Calculated properties

- RbCaF3 (P4/mbm): PBEsol calculated widest gap near the Fermi level 6.611 eV, calculated gap between filled and empty levels 6.611 eV; vs expt.: RbCaF3 (Pm-3m): band gap = 10.9 eV
- ScZrPtPd (F-43m): HSE06 density of states within about 0.2 eV of the Fermi level 0.616 states/eV per atom, mean Fermi velocity 5.488 10⁵ m/s
- Ti5Co3Al2 (P4/mmm), (110) surface, 8.1 Å film: BEEF-vdW (remark: doubtful: it includes the strain energy of another functional's geometry) surface energy 1.83 J/m2
- Hf₅Si₃ (P6₃/mcm), lead incorporated on the silicon sublattice, sublattice concentration 1/12: HSE06 density of states within about 0.4 eV of the Fermi level 0.373 states/eV per atom
- KScRu₂O₆(100) surface (Imm2), film 5.6 angstroms in thickness: PBEsol (remark: doubtful) electron affinity 3.70 eV
- TaMo₃Ge₄Si₄ (Pm), arsenic incorporated on the silicon sublattice (next to 3 Ge, 3 Mo, 2 Si and 2 Ta), sublattice concentration 1/8: HISS density of states within about 0.4 eV of the Fermi level 0.117 states/eV per atom
- Rh2AsBi (P21/c), (100) surface, 7.6 Å film: PBEsol work function 4.35 eV
- BaPb2S3 (P-3m1): N12 mean electronic relative permittivity 8.440, long-wavelength refractive index (mean over directions) 2.905
- NbPtGe (P2₁/m): HSE03 calculated band gap 0.00 eV; vs expt.: NbPtGe (Pnma): band gap = 0 eV (metallic, no gap)
- Ni₃Au₂In₂ (R3̄m): PBEsol density of states within about 0.2 eV of the Fermi level 0.577 states/eV per atom
- Fe₁₁Si₅ (Pm3̄m), cadmium incorporated on the iron sublattice (next to 8 Fe), sublattice concentration 1/22: PBEsol density of states within about 0.4 eV of the Fermi level 0.778 states/eV per atom, spin polarisation near the Fermi level 30.56 %, net spin moment of the cell 18.76 μB, largest spin moment on one atom 2.533 μB
- V₃Cr₄ (R3̄), tin incorporated on the vanadium sublattice, sublattice concentration 1/12: N12 density of states within about 0.4 eV of the Fermi level 0.977 states/eV per atom
- MgZn2O3 (P-3m1), (10-10) surface, 7.8 Å film: HSE12s calculated band gap 2.76 eV; vs expt.: MgZn2O3 (alloy, P63mc): band gap = 3.99 eV (film, optical transmission)
- Hg3ZnSe2Te2 (R3m), (11-20) surface, 4.4 Å film: HSE06 calculated smallest direct gap 2.187 eV
- Sc2IrPt (P4/mmm), (110) surface, 9.1 Å film: r2SCAN+SOC work function 4.02 eV
- MgZrRhAl (F4̄3m), cadmium incorporated on the aluminum sublattice, sublattice concentration 1/8: PBEsol substitution energy 1.14 eV
- GaAl₂PSb₂ (Cm), neutral antimony vacancy defect, 30-atom supercell, elemental reference states: HSE06 (remark: doubtful: it includes the strain energy of another functional's geometry) defect formation energy 3.61 eV
- hcp Au(112̄0) surface (P6₃/mmc), film 8.5 angstroms in thickness: BLYP work function 4.76 eV; vs expt.: Au (phase not stated): work function = 5.1 eV (measured in UHV)
- In₂Si₂O₇ (C2/m), hydrogen incorporated on the oxygen sublattice (site 3 of 3), sublattice concentration 1/28: BEEF-vdW calculated widest gap near the Fermi level 3.023 eV, calculated gap between filled and empty levels 0.000 eV
- ScAsSe(001) surface (Pnma), film 9.0 angstroms in thickness: HSE06 ionization energy 4.98 eV
- VRu₄Si₃ (P4/mmm): r2SCAN net moment 0.14 μB/atom
- Nb2B3 (Cmcm), (001) surface, 4.7 Å film: r2SCAN work function 4.41 eV
- In₂MnTeO₈ (Cmmm), thallium incorporated on the indium sublattice, 25% Tl-doped: HSE06 calculated widest gap near the Fermi level 1.962 eV, calculated gap between filled and empty levels 1.962 eV, net spin moment of the cell 6 μB, largest spin moment on one atom 2.792 μB
- cubic double perovskite Sr₂AlTaO₆, lead incorporated on the tantalum sublattice, sublattice concentration 1/4: PBEsol substitution energy 10.12 eV
- PdAuAl₂ (Pmn2₁): BEEF-vdW density of states within about 0.4 eV of the Fermi level 0.261 states/eV per atom
- CoPtCu(100) surface (I4mm), film 6.7 angstroms in thickness: HSE06 (remark: doubtful: it includes the strain energy of another functional's geometry) surface energy 1.83 J/m2
- CaBiS₂Br (C2/m): HSE06 calculated band gap 2.70 eV
- LaPd₆In (P4/mmm), tin incorporated on the indium sublattice, sublattice concentration 1/4: SOGGA11 substitution energy -0.47 eV
- CaMgAgGa (F4̄3m), lithium incorporated on the silver sublattice, sublattice concentration 1/8: HSE06 density of states within about 0.4 eV of the Fermi level 0.383 states/eV per atom
- ordered Hg₀.₂₅Zn₀.₂₅Cd₀.₅S (Amm2): PBEsol (remark: doubtful) static permittivity 12.5
- Ru₂PtNiAl₄ (P4mm): HSE06 calculated band gap 0.00 eV
- Si7C4Ge3 (R3), neutral C vacancy (site 2 of 2), 42-atom cell, from the pure elements: SevenNet-l3i5+D3(BJ) (machine-learned potential) defect formation energy -0.08 eV